DFT results

At the PBE+D3 level, NaCl-type CeC (using the CeN cell parameters) shows a calculated energy gap of 0.00 eV.
According to rev-vdW-DF2, YGaAl4N6 [Cm] (+0.5% biaxial strain in the (001) plane) has an electron effective mass of 0.30 m_e.
According to GGA-PBE, Bi2PbTiO6 [No. 25] has an electron effective mass of 0.61 m_e.
According to r²SCAN+rVV10, a sheet of Sc2Ge2Se5 (+2% biaxial strain in its plane) has a conduction band minimum below the vacuum level of 5.04 eV.
At the GGA-PBEsol level, PbBiFeTiO6 [No. 44] (+3% isotropic strain within the (001) plane) shows a magnetization M of 0.50 Bohr magnetons per atom.
According to GGA-PBE, NiO [No. 166] has a C44 of 93.76 GPa, a maximum site-projected spin moment of 1.350 Bohr magnetons, a Hill-averaged Poisson ratio of 0.327, a longitudinal sound velocity vl (polycrystalline) of 6.654 km/s, a transverse sound velocity vt of the polycrystalline aggregate of 3.373 km/s and a Debye temperature ΘD from the average sound velocity of 537.1 K. In experiments on it, the ordered moment is 2 μB (rhombohedral, for Ni, neutron diffraction), the Poisson's ratio is 0.28 (single crystal, 298 K, Voigt-Reuss-Hill average of measured pseudocubic elastic constants), the longitudinal speed of sound is 6.58 km/s (trigonal, single crystal, 296 K, Hill average from single-crystal constants, ultrasonic pulse), the transverse speed of sound is 3.651 km/s (trigonal, single crystal, 296 K, Hill average from single-crystal constants, ultrasonic pulse) and the Debye temperature is 571.8 K (trigonal, single crystal, 300 K, from elastic constants, ultrasonic pulse).
According to HSE06@PBE, TaNbO5 [No. 26] has a calculated energy gap of 4.55 eV.
According to PET-OMAD-S (machine-learned potential), TiN (under 12 GPa) has a V/N of 8.9 Å^3/atom. When TiN (Fm-3m) at ambient pressure is measured, the volume is 9.51 Å³/atom (diffraction).